Q: What does r²SCAN give for monoclinic SrP in #12?
A: The shortest distance between strontium and a neighbouring atom is 2.945 angstrom.

Task: estimate the rVV10 result for rhombohedral PSe<sub>2</sub> in #166.
Answer: calculated band-gap energy 0.0 eV

Q: What does r²SCAN give for orthorhombic Ge<sub>2</sub>Si<sub>2</sub>C in #44 ((100) plane strained biaxially by -3.6%)?
A: The a is 3.689 angstrom, the lattice parameter b is 3.504 angstrom, the lattice constant c is 24.99 angstrom, the density ρ is 4.389 g/cm^3, the mean nearest-neighbour (NN) spacing is 2.135 angstrom and the shortest Si–neighbor distance in the first coordination shell is 2.029 angstrom.

Task: estimate the rev-vdW-DF2 result for monoclinic Bi<sub>2</sub>SrO<sub>4</sub> in #12 ((100) plane strained biaxially by -1%).
Answer: effective mass of electrons 0.47 m_0

Task: estimate the r²SCAN result for YCuGa in C2/m.
Answer: mean density of states in a window of roughly ±0.2 eV centred on E<sub>F</sub> 0.457 states/eV per atom, Voigt–Reuss–Hill shear modulus 51.09 GPa, aggregate Young's modulus Y (VRH) 128.2 GPa, ν<sub>H</sub> 0.255, longitudinal wave speed c<sub>L</sub> in a polycrystal 4.877 km s⁻¹ and speed of sound (shear waves, polycrystal) 2.797 km s⁻¹

Q: What does r²SCAN give for BaCrO4 in Pnma?
A: The volume is 15 Å^3/atom.
As measured, it has a volume of 15.38 Å³/atom (diffraction).

Task: estimate the SevenNet-0 (machine-learned potential) result for rhombohedral PrRbTe<sub>2</sub> in #166.
Answer: volume 41 Å^3/atom

Q: What does PBEsol give for TiAu2 in P6/mmm?
A: The second-order elastic constant C<sub>13</sub> is 70.58 GPa, the second-order elastic constant C<sub>33</sub> is 350.2 GPa, the second-order elastic constant C<sub>44</sub> is 22.82 GPa, the ν<sub>H</sub> is 0.387, the longitudinal wave speed c<sub>L</sub> in a polycrystal is 3.978 km s⁻¹ and the speed of sound (shear waves, polycrystal) is 1.710 km s⁻¹.

Task: estimate the r²SCAN+SOC result for tetragonal LiPt<sub>3</sub>Sr<sub>2</sub>As<sub>4</sub> in #115 (keeping the Sr<sub>2</sub>Pt<sub>3</sub>LiSb<sub>4</sub> lattice).
Answer: calculated band-gap energy 0.0 eV

Task: estimate the r²SCAN result for Fr2CuF5 in P4/mmm.
Answer: ΔE<sub>f</sub> -2.4 eV per atom

Task: estimate the MVS result for monoclinic Cu<sub>2</sub>USr<sub>2</sub>S<sub>5</sub> in #12.
Answer: magnetic moment 0.2 μB per atom

Task: estimate the r²SCAN result for orthorhombic Mn<sub>2</sub>BaN<sub>3</sub> in #63.
Answer: mean density of states in a window of roughly ±0.4 eV centred on E<sub>F</sub> 0.533 states/eV per atom

Q: What does PBEsol give for tetragonal GaAlAg<sub>2</sub>S<sub>4</sub> in #121?
A: The lowest q = 0 optical phonon frequency ν<sub>opt</sub> (minus sign if imaginary) is 55.10 cm⁻¹.

Task: estimate the PBEsol result for Pt3ZrO in Pm-3m.
Answer: volume 15 Å^3/atom

Task: estimate the SCAN result for cubic YGe in #216 (remark: doubtful: it includes the strain energy of another functional's geometry).
Answer: ΔE (vs. Cmcm phase) 1096 meV per atom

Q: What does LDA give for URhSi5 in P4/mmm?
A: The calculated band-gap energy is 0.0 eV.

Task: estimate the LDA result for tetragonal Cu<sub>4</sub>Al<sub>3</sub> in #139 (keeping the Ti<sub>3</sub>Cu<sub>4</sub> lattice).
Answer: calculated band-gap energy 0.0 eV
Experimentally, unstrained Cu4Al3 (monoclinic) has a band gap of 0 eV (metallic, no gap).

Q: What does r²SCAN+SOC give for VNiAs in Pnma?
A: The calculated band-gap energy is 0.0 eV.

Q: What does BEEF-vdW give for tetragonal CdNiPtTi in #119?
A: The ΔE<sub>f</sub> is -0.4 eV per atom.

Task: estimate the r²SCAN result for CsZnInCl6 in P312.
Answer: volume 32 Å^3/atom

Task: estimate the rev-vdW-DF2 result for ZrTiS4 in P2/m (+1.5% biaxial strain in the (100) plane).
Answer: strain energy per atom 4.608 meV per atom and average in-plane stress (σ<sub>xx</sub> + σ<sub>yy</sub>)/2 (tensile > 0) 2.337 GPa

Q: What does r²SCAN give for Si3C2Sn in P3m1 (at 12 GPa)?
A: The volume is 14 Å^3/atom.

Task: estimate the PET-MAD-S 1.6 (machine-learned potential) result for tetragonal WZr<sub>2</sub>Ge<sub>2</sub> in #127.
Answer: lowest q = 0 optical phonon frequency ν<sub>opt</sub> (minus sign if imaginary) 87.15 cm⁻¹

Q: What does r²SCAN give for rhombohedral CdMn<sub>3</sub>O<sub>4</sub> in #166?
A: The volume is 11 Å^3/atom.

Q: What does r²SCAN+rVV10 give for rhombohedral Sn<sub>2</sub>GeS<sub>6</sub> in #148?
A: The volume is 22 Å^3/atom.

Q: What does GAM give for La2Cr2C3 in C2/m?
A: The volume is 15 Å^3/atom.

Task: estimate the r²SCAN result for InGaAl6Sb8 in Cm.
Answer: calculated band-gap energy 0.9 eV

Q: What does r²SCAN+D3(BJ) give for rhombohedral ScHI<sub>2</sub> in #160?
A: The hole eff. mass (directional harmonic avg.) is 1.190 m_0.

Q: What does HSE06 give for PtCo2Ni2Si10 in R3m (at 3 GPa)?
A: The calculated band-gap energy is 0.0 eV.

Q: What does r²SCAN give for orthorhombic CuPd<sub>5</sub> in #65 ((001) plane strained biaxially by +0.75%)?
A: The mean density of states in a window of roughly ±0.2 eV centred on E<sub>F</sub> is 1.268 states/eV per atom, the strain energy per atom is 0.606 meV per atom and the average in-plane stress (σ<sub>xx</sub> + σ<sub>yy</sub>)/2 (tensile > 0) is 1.048 GPa.

Q: What does r²SCAN give for orthorhombic Ni<sub>4</sub>La<sub>4</sub>Ge<sub>2</sub>AsP in #44?
A: The longest center-to-vertex distance in the P coordination polyhedron is 2.330 angstrom.

Task: estimate the SCAN result for rhombohedral CaSrCsO<sub>6</sub>Br in #146.
Answer: calculated band-gap energy 1.9 eV